According to MACE-MPA-0 (machine-learned potential), N-melilite La2Si3N4O3 has a wavenumber of the lowest-lying optical phonon at the Brillouin zone centre (negative if imaginary) of 74.21 cm-1.
According to r²SCAN, the (010) surface of MoPt2-type VPt2 (Immm) (9.6 Å film) has an electronic DOS in a window of about ±0.2 eV centered on the Fermi energy of 1.081 states/eV per atom.
According to PBE+D3(BJ), neutral tellurium on the lead site in PbZnSeTe (R3m, #160) (supercell of 28 atoms) has a mean radial displacement of the defect's first coordination shell (positive outward) of -0.084 Å and a displacement d_max of the most displaced host atom of 1.045 Å.
According to GGA-PBE, a (010) film of MgZn2O3 (≈15-Å-thick layer, film plane {110} in the underlying cubic frame, outermost Zn exchanged for Co) has a total magnetic moment per atom of 0.33 μB per atom.
At the PBE+D3(BJ) level, Zr3SSe5 (Cm, #8) shows a formation enthalpy of -1.40 eV per atom.
According to GGA-PBEsol, ordered PbHf0.5Ti0.5O3 (I4/m, #87) has an average volume per atom of 12.9 Å³/atom.
According to PW91, Si2GeC (P-4m2, #115) (remark: doubtful: the cell and its end members may not have kept one structure) has a mixing energy relative to SiGe and SiC in the F-43m structure of 428.8 meV/atom.
At the MACE-MPA-0+D3(BJ) (machine-learned potential) level, LuYO3 (C2/m, #12) shows a Voigt–Reuss–Hill shear modulus of 57.22 GPa, a Young's modulus E in the Hill approximation of 153.3 GPa, a highest zone-center phonon frequency of the computed cell of 593.4 cm-1, a Poisson's ratio from the Hill-averaged bulk and shear moduli of 0.339, an aggregate compressional wave velocity V_P of 5.441 km s⁻¹ and a speed of sound (shear waves, polycrystal) of 2.683 km s⁻¹.
According to GGA-PBE, the (111) face of cubic barium fluoride (Fm-3m, #225) (10.9 Å thick film) has an average nearest-neighbour interatomic distance of 2.687 Å, a geometric slab thickness excluding atomic radii of 8.900 Å and a minimum interatomic distance of 2.683 Å.
According to GGA-PBEsol, the (11-20) face of rhombohedral bismuth (13.6 Å thick film) has an electron work function of 4.04 eV. Measurements on Bi (R-3m) find a work function of 4.32 eV (mean of literature values).
At the GGA-PBEsol level, the (11-20) surface of wurtzite HgS (P63mc) (10.4 Å film) shows an average nearest-neighbour interatomic distance of 2.448 Å, a geometric slab thickness excluding atomic radii of 8.374 Å and a minimum interatomic distance of 2.350 Å.
According to LDA, the neutral aluminum vacancy (11-fold site) in CoAuAl3 (P3m1, #156) (vs. pure elements, 30 atoms/cell) has a formation energy E_f of 2.33 eV.
At the rev-vdW-DF2 level, ordered In0.5Ga0.5Se0.5Te0.5 (Cm, #8) shows a formation enthalpy of -0.35 eV per atom.
At the GGA-PBE level, the (100) face of SnSi2C3 (Imm2, #44) (9.7 Å thick film) shows an electron affinity of 4.77 eV.
According to CHGNet 0.3.0+D3(BJ) (machine-learned potential), the (100) face of orthorhombic magnesium silicon nitride (13.3 Å thick film) has a specific surface energy of 1.97 J/m2.
According to GGA-PBEsol, the (110) face of chalcopyrite copper gallium sulfide (11.3 Å thick film) has an electron affinity of 4.14 eV.
According to SevenNet-0+D3(BJ) (machine-learned potential), CuAgIn2S4 (Ama2, #40) has a formation enthalpy of -0.47 eV per atom.
At the MACE-MPA-0 (machine-learned potential) level, the neutral silicon vacancy (site 1 of 2) in ordered Ge0.5Si2.5N4 (I-4, #82) (vs. pure elements, 28 atoms/cell) shows a formation energy E_f of 10.45 eV.
At the LDA level, the neutral fluorine vacancy in lithium hexafluoroferrate (Li3FeF6) (P-31m, #162) (supercell of 30 atoms) shows a total spin moment per cell of 14 Bohr magnetons and a largest atomic spin magnetic moment of 3.997 Bohr magnetons.
At the HSE level, TaNbO5 (Pm, #6) shows a computed max. energy gap near E_F of 3.197 eV and a computed energy gap between occupied and unoccupied states of 3.197 eV.
According to LDA, Mn3Ge (P63/mmc, #194) has an electronic DOS in a window of about ±0.4 eV centered on the Fermi energy of 1.289 states/eV per atom, a spin polarization ratio near the Fermi energy of 40.25 % and a largest atomic spin magnetic moment of 1.284 Bohr magnetons. When it is measured, the ordered moment is 2.4 μB (D0_19, for Mn, 77 K, composition Mn3.4Ge).
At the LDA level, the (010) face of ordered GeS0.2Se0.4Te0.4 (Cm, #8) (6.0 Å thick film) (remark: doubtful: the cell's symmetry or starting geometry may have kept it from a lower structure) shows an E_vac − E_VBM of 4.98 eV.
According to GGA-PBE, the (010) face of gallium (Ga) (Cmce, #64) (19.1 Å thick film) has an electron work function of 4.62 eV. In the lab, Ga (A11, Cmce) shows a work function of 4.16 eV (photoelectric).
According to SevenNet-0 (machine-learned potential), the (001) face of ordered Hf0.5Ti0.5Si2 (P2/c, #13) (12.2 Å thick film) has a specific surface energy of 1.29 J/m2.
At the GGA-PBE level, a hafnium dopant on a scandium site in LiSc2Ga2 (P4/mbm, #127) (substituted fraction x = 1/12) shows an electronic DOS in a window of about ±0.4 eV centered on the Fermi energy of 0.725 states/eV per atom.
At the GGA-PBE level, the (10-10) face of silicon carbide (SiC) (P63/mmc, #194) (10.0 Å thick film) shows an electronic DOS in a window of about ±0.2 eV centered on the Fermi energy of 0.445 states/eV per atom.
According to PW91, the (001) face of nickel monoaluminide (NiAl) (Pmmn, #59) (5.1 Å thick film) has an electron work function of 3.86 eV. Experiment gives NiAl (CsCl structure (B2), Pm-3m) a work function of 4.81 eV ((110) face, photoemission low-energy cutoff).
According to rigid-ion Morse (force field), SnGeO4 (P21/c) has an average volume per atom of 10.0 Å³/atom.
At the LDA level, a boron dopant on a carbon site in hafnium indium carbide MAX phase (x_B = 12.5%) shows an electronic DOS in a window of about ±0.4 eV centered on the Fermi energy of 0.307 states/eV per atom.
At the PBE+D3(BJ) level, the (10-10) face of wurtzite magnesium telluride (7.9 Å thick film) shows an electron affinity of 3.21 eV.
According to GGA-PBE, the (010) surface of Pt2GeSi (P21/m) (3.7 Å film) has a specific surface energy of 0.87 J/m2.
At the GGA-PBEsol level, neutral copper at an interstitial site in GaAl2P2As (P3m1, #156) (supercell of 24 atoms) (remark: doubtful) shows a total spin moment per cell of 0.137 Bohr magnetons and a largest atomic spin magnetic moment of 0.012 Bohr magnetons.